Simulation summary

Task: estimate the AM05 result for tetragonal Ti3Sr2BaO9 in No. 123.
Answer: calculated smallest direct gap 2.081 eV

Q: What does B3LYP give for hexagonal cesium sulfide in No. 194?
A: The calculated smallest direct gap is 3.951 eV.

Q: What does DFT (PBE) give for Ga6P3As2Sb in Cm (+1% biaxial strain in the (010) plane)?
A: The calculated smallest direct gap is 0.213 eV.

Q: What does r2SCAN meta-GGA give for orthorhombic GeHfO4 in No. 65?
A: The calculated smallest direct gap is 2.235 eV.

Task: estimate the HSE06@PBE result for monoclinic AlGa5N6 in No. 8 (uniaxially strained by -3.6% along [010], zero transverse strain).
Answer: calculated smallest direct gap 3.402 eV

Task: estimate the LAK result for hexagonal WSSe in No. 187.
Answer: calculated smallest direct gap 0.311 eV
Experiment gives WSSe (alloy, P63/mmc) an optical gap of 1.77 eV (1 layer, micro-photoluminescence peak).

Task: estimate the r2SCAN+rVV10 result for monoclinic MoWS2Se2 in No. 8 ((100) biaxial strain, ε = -0.75%).
Answer: calculated smallest direct gap 1.558 eV
In the lab, MoWS2Se2 (alloy, P63/mmc) shows an optical gap of 1.74 eV (nanostructure, UV-Vis absorbance).

Task: estimate the HSE06 hybrid DFT result for monoclinic ordered W0.5Mo0.5Si2 in No. 3 ((001) biaxial strain, ε = +1.5%).
Answer: calculated smallest direct gap 0.938 eV

Q: What does HSE06 hybrid DFT give for trigonal ZrCdCSe in No. 156 (ε_[0001] = -2%, uniaxial)?
A: The calculated smallest direct gap is 1.829 eV.

Q: What does HSE06@PBE give for orthorhombic GaAlPAs in No. 26 (applied [001]–[010] shear of +2.4%)?
A: The calculated smallest direct gap is 2.011 eV.

Q: What does PBE0 give for Hf3SSe5 in P3m1 (at 2 GPa)?
A: The calculated smallest direct gap is 2.557 eV.

Q: What does revTPSS give for orthorhombic ordered Cd0.5Hg0.5Te in No. 31 (remark: doubtful: the gap is so narrow that the bands may be crossed or inverted)?
A: The calculated smallest direct gap is 0.021 eV.

Task: estimate the DFT-LDA result for antifluorite sodium telluride.
Answer: calculated smallest direct gap 2.066 eV

Q: What does HSE06@PBE give for tetragonal aluminum arsenate in No. 82?
A: The calculated smallest direct gap is 6.383 eV.

Task: estimate the DFT (PBE) result for trigonal ordered MgSe0.75Te0.25 in No. 156.
Answer: calculated smallest direct gap 1.717 eV

Task: estimate the HSE06@PBE result for AgLiCl2 in R-3m (+0.5% uniaxial strain along [0001]).
Answer: calculated smallest direct gap 4.575 eV

Q: What does HSE06 hybrid DFT give for orthorhombic Ga2In2SeTe3 in No. 42 ((100) biaxial strain, ε = -3%)?
A: The calculated smallest direct gap is 0.742 eV.

Task: estimate the HSE06@PBE result for monoclinic ordered GeSe0.75Te0.25 in No. 6.
Answer: calculated smallest direct gap 1.204 eV

Task: estimate the PBE+D3 result for trigonal LiNa2ClBr2 in No. 156 (under biaxial strain of -3% in the (0001) plane, other dimensions fixed).
Answer: calculated smallest direct gap 4.380 eV

Task: estimate the GW (G0W0@PBEsol) result for tetragonal Ti2LaKO6 in No. 121 (ε_[001] = +2%, uniaxial).
Answer: calculated smallest direct gap 3.543 eV

Q: What does PW91 give for Cs3Bi in Fm-3m (at 2 GPa)?
A: The calculated smallest direct gap is 1.523 eV.

Q: What does GW (G0W0@PBE) give for Zr2S3Se in P3m1?
A: The calculated smallest direct gap is 1.844 eV.

Task: estimate the optB88-vdW result for cubic calcium stannate in No. 221 (at the lattice parameters of SrSnO3).
Answer: calculated smallest direct gap 1.604 eV

Q: What does r2SCAN meta-GGA give for rhombohedral potassium hexafluoroarsenate?
A: The calculated smallest direct gap is 6.348 eV.

Task: estimate the DFT (PBE) result for rhombohedral ordered Sc0.8Al0.2N in No. 166 (applied [11-20]–[0001] shear of +5.4%) (remark: doubtful: the gap is so narrow that the bands may be crossed or inverted).
Answer: calculated smallest direct gap 1.190 eV

Task: estimate the HSE06 hybrid DFT result for tetragonal ordered K0.4Na0.6Cl in No. 139.
Answer: calculated smallest direct gap 6.314 eV

Q: What does HSE06@PBE give for AlB5N6 in P-62m (+3% uniaxial strain along [1-100], other dimensions held)?
A: The calculated smallest direct gap is 5.128 eV.

Task: estimate the TPSS result for La2O2Se in P-3m1 (+2% uniaxial strain along [0001]).
Answer: calculated smallest direct gap 2.530 eV

Q: What does HSEsol give for a two-dimensional (2D) nanosheet of Bi5SbTe9?
A: The calculated smallest direct gap is 1.546 eV.

Q: What does HSE06 hybrid DFT give for a two-dimensional (2D) nanosheet of Hf3S5Se (biaxially strained in plane by -0.75%)?
A: The calculated smallest direct gap is 2.545 eV.

Q: What does HSE06@PBE give for orthorhombic ordered Mg0.25Zn0.75O in No. 38?
A: The calculated smallest direct gap is 2.994 eV.
Measurements on Mg0.25Zn0.75O (alloy, P63mc) find a band gap of 3.83 eV (film, optical absorption).

Q: What does r2SCAN meta-GGA give for MnTe in P63/mmc?
A: The calculated smallest direct gap is 0.861 eV.
Measurements on it find a smallest direct gap of 1.3 eV (NiAs type, approximate).